With HSE06, we obtain for ordered Mg0.8Hg0.2S (space group #36) a computed least direct gap of 3.01 eV.
With HSEsol, we obtain for palmierite-type Ba3Nb2O8 (space group #166) a computed least direct gap of 6.23 eV, a density of 5.49 g/cm³ and an energy above competing phases of 46 meV/atom.
Calculations on dilead oxide carbonate (space group #19) with HSE06 yield a computed least direct gap of 4.56 eV.
Calculations on tetragonal lead tetroxide with HSE06 yield a computed least direct gap of 2.16 eV and a computed band gap with spin-orbit coupling of 2.03 eV. As measured, Pb3O4 (P42/mbc) has a band gap of 2.1 eV (powder, optical).
With HSE06+D3, we obtain for platinum(IV) sulfide (space group #164) a computed least direct gap of 1.42 eV, a computed band gap with spin-orbit coupling of 0.78 eV, a density of 8.42 g/cm³ and an energy above competing phases of -47 meV/atom. As measured, PtS2 (P-3m1) has a band gap of 0.95 eV and a density of 7.66 g/cm³ (298 K).
With HSE06, we obtain for Na2CdSnS4 (space group #82) a computed least direct gap of 2.97 eV and a computed band gap with spin-orbit coupling of 2.97 eV.
With HSE06, we obtain for Ba3Ga3TaSi2O14 (space group P321) a computed least direct gap of 5.74 eV, a density of 5.46 g/cm³ and an energy above competing phases of -17 meV/atom.
Calculations on ordered Tl2Te0.5Se2.5 (space group #2) with HSE06 yield a computed least direct gap of 1.08 eV and a computed band gap with spin-orbit coupling of 0.90 eV.
With HSE06, we obtain for RbCO2F (space group #11) a computed least direct gap of 7.08 eV.
Calculations on Ag2HgSiO4 (space group Pmn21) with HSE06 yield a computed least direct gap of 1.42 eV and a computed band gap with spin-orbit coupling of 1.27 eV.
Calculations on Sc2Te5O13 (space group #2) with HSE06+D3 yield a computed least direct gap of 4.29 eV, a computed band gap with spin-orbit coupling of 4.09 eV, a density of 5.67 g/cm³ and an energy above competing phases of -4 meV/atom.
Calculations on antiperovskite trisodium oxybromide with HSE06 yield a computed least direct gap of 3.38 eV and a computed band gap with spin-orbit coupling of 3.36 eV.
Calculations on ZrV3O9 (space group #9) with HSE06 yield a computed least direct gap of 2.15 eV, a density of 2.89 g/cm³ and an energy above competing phases of 40 meV/atom.
With HSE06+D3, we obtain for CsYZnTe3 (space group #63) a computed least direct gap of 2.06 eV, a computed band gap with spin-orbit coupling of 1.73 eV, a density of 5.51 g/cm³ and an energy above competing phases of -17 meV/atom. Experiment gives CsYZnTe3 (Cmcm) a density of 5.229 g/cm³ (orthorhombic, 153 K, X-ray density).
Calculations on InTa3O9 (space group #15) with HSE06 yield a computed least direct gap of 5.78 eV, a density of 5.32 g/cm³ and an energy above competing phases of 171 meV/atom.
With HSE06, we obtain for K3NbSe4 (space group #62) a computed least direct gap of 2.66 eV.